First-principles data

Within LAK, NbTiSe4 (Pmn21) (remark: doubtful) is found to have a density of states within about 0.4 eV of the Fermi level of 0.493 states/eV per atom.
Within PET-MAD-S 1.6 (machine-learned potential), Hf2W (Cmmm) is found to have a lowest optical phonon at the zone centre (negative if imaginary) of 28.43 cm⁻¹.
Within r2SCAN+rVV10, MnP-type NiSi (Pnma) (remark: doubtful: it includes the strain energy of another functional's geometry) is found to have a formation energy of -0.49 eV/atom. In experiments on it, the formation enthalpy is -83.9 kJ/mol (298 K).
Within DFT-r2SCAN, KNb2O8V (No. 59) is found to have a largest spin moment on one atom of 0.000 μB.
Within DFT-r2SCAN, TiSiC2 (P3m1) is found to have a volume of 11.7 Å³/atom.
Ga3O6Sc (No. 8) ((001) plane strained biaxially by +3%) was studied in GFN1-xTB (tight binding), where its energy relative to the unstrained cell equals 13.79 meV/atom and its mean in-plane stress, positive in tension equals 6.591 GPa.
ordered Sn0.5Ge0.5N (No. 160) was studied in PET-OMat-S (machine-learned potential), where its lowest optical phonon at the zone centre (negative if imaginary) equals 87.09 cm⁻¹.
Within PET-OMAD-S (machine-learned potential), CN4Nb4Ta (No. 38) (strained +0.75% in shear between [010] and [100]) is found to have an energy relative to the unstrained cell of 0.336 meV/atom and a shear stress of 1.291 GPa.
GeHf2O6 (No. 21) was studied in MACE-MPA-0 (machine-learned potential), where its volume equals 22.2 Å³/atom.
Within DFT-PBE, La2AuGe3Si3 (Amm2) (at 4 GPa) is found to have a density of states within about 0.2 eV of the Fermi level of 0.280 states/eV per atom.
CdMnS2 (No. 8) was studied in AM05, where its net magnetic moment equals 0.00 μB/atom.
Within RPBE, Cu2GaAlO4 (P-3m1) is found to have a volume of 11.1 Å³/atom.
ordered Ge0.5Si2.5N4 (No. 166) was studied in DFT-r2SCAN, where its mean electron effective mass equals 0.33 m_e.
IMn2P (No. 156) was studied in DFT (LDA) (remark: not the ground state), where its net magnetic moment equals 2.15 μB/atom.
rock-salt nickel monoxide ((001) plane strained biaxially by +1.5%) was studied in TPSS (remark: not the ground state), where its density of states within about 0.2 eV of the Fermi level equals 0.251 states/eV per atom, its mean Fermi velocity equals 2.529 10⁵ m/s, its spin polarisation near the Fermi level equals 14.01 % and its largest spin moment on one atom equals 1.605 μB. In experiments on unstrained NiO (Fm-3m), the ordered moment is 1.698 μB (for Ni, 300 K, neutron powder diffraction).
Within DFT-PBE, TaNbP2 (Imm2) is found to have a formation energy of -0.99 eV/atom.
HfO6Pb2Sn (No. 160) (-4.5% [11-20] uniaxial strain, lateral dimensions fixed) was studied in PET-MAD-S 1.6 (machine-learned potential), where its energy relative to the unstrained cell equals 24.94 meV/atom and its uniaxial stress, positive in tension equals -13.19 GPa.
Within B3LYP, wurtzite aluminium nitride is found to have a theoretical band gap of 5.98 eV. Experiment gives it a band gap of 6.2 eV (wurtzite, 300 K, direct).
Mg3STe2 (No. 156) was studied in PET-OMAD-S+D3(BJ) (machine-learned potential) (remark: without LO-TO splitting), where its highest zone-center phonon frequency equals 365 cm-1.
Bi2MnSe4 (No. 12) was studied in DFT-PBEsol, where its lattice constant a equals 13.06 Å, its lattice constant b equals 4.021 Å, its lattice constant c equals 15.04 Å, its density equals 7.349 g/cm³, its mean distance to the nearest neighbour equals 2.684 Å and its β of the conventional cell equals 115.5 °. When Bi2MnSe4 (C2/m) is measured, a = 13.384, b = 4.093, c = 15.224 Å (on the paper's own axes).
ordered In0.8Ga0.2P (No. 44) (ε_[001] = +3%, uniaxial) was studied in PET-OMat-S (machine-learned potential), where its energy relative to the unstrained cell equals 4.366 meV/atom and its uniaxial stress, positive in tension equals 1.928 GPa.
Within DFT-PBEsol, CoPtSi2Ti2 (No. 11) is found to have a density of states within about 0.4 eV of the Fermi level of 0.656 states/eV per atom.
Within DFT-HSE06, ZrSnS4 (P-3m1) is found to have a theoretical smallest direct gap of 2.368 eV.
Within LDA (VWN), CuGaS2 (P4/mmm) (-0.8% uniaxial strain along [001]) is found to have a density of states within about 0.2 eV of the Fermi level of 0.370 states/eV per atom and a mean Fermi velocity of 7.168 10⁵ m/s.